LDA run on Hf₂TaN₃ [C2/m, #12] finished: average volume per atom = 10.8 A^3/atom
r2SCAN run on Fr₂CuAgTiS₄ [C222, #21] (remark: without LO-TO splitting) finished: top zone-centre optical mode = 419 cm-1
PBEsol run on SrPtAs [I41md] finished: density of states N(E) averaged over approximately EF ± 0.2 eV = 0.385 states/eV per atom, isotropically averaged Drude plasma energy = 3.572 eV, ħω_p,ab = 3.739 eV, c-axis Drude plasma frequency = 3.211 eV, mean ρ0 × λ over crystal directions = 21.20 10⁻¹⁶ Ω m², basal-plane ρλ = 18.71 10⁻¹⁶ Ω m²
HSE12s run on Mg2Er [Fd-3m] (remark: doubtful) finished: average volume per atom = 25.9 A^3/atom [measured: Mg2Er (P63/mmc): volume = 25.20 Å³/atom (diffraction)]